Computed values

| formula | symmetry | case | observed | functional | remark | result |
|---|---|---|---|---|---|---|
| non-crystalline InGaZnO4 formed by cooling at 3 kelvin per picosecond | - | Ga atom (bonded to 5 O; 3.55 Å from the defect) at interstitial H (charge -1; as a hydroxyl; nearest metals Zn at 2.3 Å, Zn at 2.6 Å, Zn at 2.6 Å, In at 2.7 Å and Zn at 2.9 Å) | - | r²SCAN | such values missed their lab check; a learned potential made the glass; metals trap two of the electrons, and in HSE06 such forms are almost never as stable as charge +1; includes a lasting rearrangement of the glass | quadrupole coupling C_Q of ⁷¹Ga -12.6 MHz; field-gradient asymmetry η 0.81 |
| monoclinic HfO2 | P2_1/c | Rh dopant on a Hf site, total magnetic moment 1 μB for q = -2 and 0 μB for q = -3, metastable configuration at q = -2 | - | DD-r²SCAN | - | transition level above valence band (-2/-3) 4.78 eV; transition level below conduction band (-2/-3) 1.80 eV |
| amorphous Ga-Zn oxide (Ga:Zn = 2:1) | - | Ga atom (neighbours O at 1.83, 1.84 and 1.91 Å; H at 1.55 Å; nearest metal Zn at 3.05 Å; 1.55 Å from the defect) at an O vacancy holding two H (charge 0; as two H on metals; the missing O was bonded to 3 Ga; nearest metals Ga at 1.9 Å, Ga at 2.0 Å, Ga at 2.4 Å, Ga at 3.3 Å and Ga at 3.4 Å) | - | LAK on r²SCAN geometries | such values missed their lab check; a learned potential made the glass | quadrupole coupling C_Q of ⁷¹Ga -18.3 MHz; field-gradient asymmetry η 0.76 |
| CH2CH(O)CHCH adsorbed on the Ir (111) facet | - | - | - | optB88-vdW//rev-vdW-DF2 | the same calculation in rev-vdW-DF2 missed its lab check | formation energy (against CH4(g), H2O(g) and H2(g)) 3.84 eV |
| SmScO3 | Pnma | - | SmScO3 (Pnma): band gap = 5.55 eV (film, ellipsometry) | HSE06 on r²SCAN+rVV10 geometries | 4f levels left out | calculated band gap 6.25 eV |
| 4-atom Mg cluster on the Cu(111) surface | - | minimum-energy configuration found, non-reacted with the surface | - | RPBE | the same calculation in r2SCAN+rVV10 missed its lab check; the program warned about an electronic state | energy to detach one atom as an isolated adatom -0.08 eV |
| α-cristobalite SiO2(101) with 4.9 single silanols per nm² | - | reaction O-SiMe3* + MgCp2 → O-Mg(C5H5)* + Si(C5H5)Me3 (inhibitor's displacement; following O-H* + SiMe3(NMe2) → O-SiMe3* + HNMe2; the grafted Si is bonded to one O of the surface), 1.63 nm² cell | - | r²SCAN+rVV10 | - | length of the new Mg-O bond in the product 1.86 Å |
| gas-phase reaction Ti(NEt2)4 + H2 → TiH(NEt2)3 + HNEt2 | - | - | - | transition-state theory on ωB97M(2)//PBE0-D3(BJ) | not checked against measurements | log10 of the rate per molecule in s⁻¹ under 100 Pa of the co-reactant (200 °C) -9.8; log10 of the rate per molecule in s⁻¹ under 100 Pa of the co-reactant (300 °C) -7.6; log10 of the rate per molecule in s⁻¹ under 100 Pa of the co-reactant (400 °C) -6.0 |
| single Mn atom adsorbed on Ru(0001) with a monolayer of H in the fcc hollow sites | - | - | - | r²SCAN+rVV10 | this method missed its lab check on metal adatoms | adsorption energy from the free atom (negative if bound) -2.620 eV |
| bare Mo(110) | - | reaction MoO2Cl2 → MoO2Cl2* (between the inhibitors) at a full inhibitor layer of hexafluoroacetylacetone (enol) (bound by Hhfac → C5HO2F6* + ½ H2; 2.6 per nm²), 1.54 nm² cell, gas at 10 Pa | - | transition-state theory on rev-vdW-DF2//r²SCAN+rVV10 | not checked against measurements; from a constrained structure, not a true saddle; the inhibitors move aside, over an unknown barrier; the top may be a constrained point on the way into the layer; with estimated vibrations | log10 of the net rate per site in s⁻¹, ignoring competing reactions (250 °C) -10.8; log10 of the net rate per site in s⁻¹, ignoring competing reactions (400 °C) -8.5; log10 of the net rate per site in s⁻¹, ignoring competing reactions (550 °C) -7.0 |
| gas-phase reaction Mg(Me-amd)2 + H2O → Mg(OH)(Me-amd) + HMe-amd | - | Me-amd: N,N'-dimethylacetamidinato | - | transition-state theory on ωB97M(2)//PBE0-D3(BJ) | not checked against measurements; the saddle lies below the separated products; the reactants first form a complex; the barrier from the reactants' complex may be much higher | log10 of the rate per molecule in s⁻¹ under 100 Pa of the co-reactant (200 °C) 3.8; log10 of the rate per molecule in s⁻¹ under 100 Pa of the co-reactant (300 °C) 4.8; log10 of the rate per molecule in s⁻¹ under 100 Pa of the co-reactant (400 °C) 5.0 |
| cubic CoSi2 | Fm-3m | Si-on-Co antisite | - | RPBE + defect scattering theory | not checked against measurements | residual resistivity in the dilute limit 7.46 μΩ cm per at.% |
| the reaction SiClN(C(CH3)(NCH(CH3)2))(CH(CH3)2)* → SiN(C(CH3)(NCH(CH3)2))(CH(CH3)2)* + Cl* on Co/Si-terminated CoSi(100) | - | - | - | harmonic transition-state theory on r²SCAN+rVV10//rev-vdW-DF2 | the same calculation in rev-vdW-DF2 missed its lab check on barriers; the slab's lower magnetic state isn't used | log10 of the forward rate constant in s⁻¹ (200 °C) 9.0; log10 of the forward rate constant in s⁻¹ (300 °C) 9.8; log10 of the forward rate constant in s⁻¹ (400 °C) 10.3; log10 of the backward rate constant in s⁻¹ (300 °C, per site at unit coverages) 10.5 |
| Si(100)-(2×1) slab with one OH at the same end of every dimer in a row and one H at the opposite end | - | Mo atom (in ClMoO2; bonded to 2 O and Cl, and to O of the surface) of the adsorbed product of the step O-H* + MoO2Cl2 → O-MoO2Cl* + HCl, adsorbed at an areal density of 0.85/nm² | - | r²SCAN on r²SCAN+rVV10 geometries | the product may have lower forms; less sure, as electrons probably drifted into a level that the hole pulls down | Bader charge of Mo (with the core hole, counting its charge) 2.21 e; adsorbate's gain of Bader electrons with the core hole (which overstates the charge transfer) 0.73 |
| N_Se in free-standing monolayer 1T-PtSe2 | - | - | - | rev-vdW-DF2 | such values missed their lab check | transition level above valence band (+1/0) -0.13 eV; transition level below conduction band (+1/0) 1.43 eV; transition level relative to the vacuum level (+1/0) -5.99 eV; transition level above valence band (0/-1) 1.32 eV; transition level below conduction band (0/-1) -0.02 eV; transition level relative to the vacuum level (0/-1) -4.54 eV |
| third transition state in the aqueous cleavage of the Si-Si bond of Si(OH)-Si across the dimer of a nine-atom cage cut from Si(100) and capped with H (a cluster model of silicon) by F⁻ | - | 3 further explicit waters, etchant at 1 mol/L, associative path; at this point: H transfer | - | B3LYP-D4/C-PCM | - | Si-Si distance (bond to the leaving group) 3.941 Å; magnitude of the imaginary frequency 1028 cm-1 |
| β-Si3N4(0001) with 6.0 NH2 and 6.0 NH per nm² | - | gain peak (mostly the N-H stretch of hydrogen-bonded NH bonded to Hf and Si) in the infrared difference spectrum (after less before, reacting groups only, field normal to the surface, 20 cm-1 line width) of the step N-H* + HfCp(NMe2)3 → N-Hf(C5H5)(NMe2)2* + HNMe2, 1.5 nm² cell | - | r²SCAN+rVV10 | not checked against measurements; the product may have lower forms | infrared intensity gained (per cell, as that of one line of the same height) 42 km/mol |
| amorphous ZrO2 on amorphous SiO2 | - | Zr atom (bonded to 6 O at 1.97 to 2.82 Å; 5.2 Å into the amorphous ZrO2 from the interface) in a stack | - | r²SCAN ΔSCF on HSE06 geometries | atoms' shifts narrowly missed their lab check; one small model of the interface | core-level Zr 3d binding-energy shift (relative to the mean line inside the amorphous ZrO2) -0.29 eV |
| additional tantalum atom in the amorphous TaN matrix | - | starting positions at the largest voids, after relaxation, mean over sites | - | RPBE on r²SCAN geometries | the same calculation in r2SCAN missed its lab check; a learned potential made the glass; other atoms move most in some hops; single hops understate the barrier to diffusion | barrier of the easiest single hop 1.71 eV; solution energy at the easiest hop's saddle (against bulk Ta) 2.27 eV |
| the gas-phase dissociative electron attachment e⁻ + HNEt2 → CH3CH2NHCH2 + CH3⁻ | - | parent molecule: diethylamine | - | PBE0-D3(BJ)//ωB97X-D3(BJ) | not checked against measurements | thermochemical threshold energy at 0 K 3.42 eV |
| zinc blende InP | F-43m | Li dopant on an In site, charge state -2 | - | HSE | - | distance from Li to P (the 4 nearest P) 2.45 Å; stretching force constant between Li and P (the 4 nearest P) 2.4 eV/Å² |
| the gas-phase reaction AlCl3(py) → AlCl3 + pyridine | - | py: pyridine | - | a collision-limit estimate on r²SCAN-D4//PBE0-D3(BJ) | not checked against measurements | log10 of an upper bound on the high-pressure rate constant in s⁻¹ (200 °C) -0.9; log10 of an upper bound on the high-pressure rate constant in s⁻¹ (300 °C) 2.5; log10 of an upper bound on the high-pressure rate constant in s⁻¹ (400 °C) 4.8 |
| gas-phase dissociation SiH2(OEt)⁺ → SiH2⁺ + OEt | - | - | - | ωB97M-V//ωB97X-D3(BJ) | not checked against measurements; a structure keeps a stray imaginary mode | dissociation energy at 0 K 5.81 eV |
| gaseous AlCl2(NEtMe)⁻ | - | doublet, anion of: dichloro(ethylmethylamido)aluminium | - | ωB97X-D3(BJ) | - | zero-point energy 3.073 eV |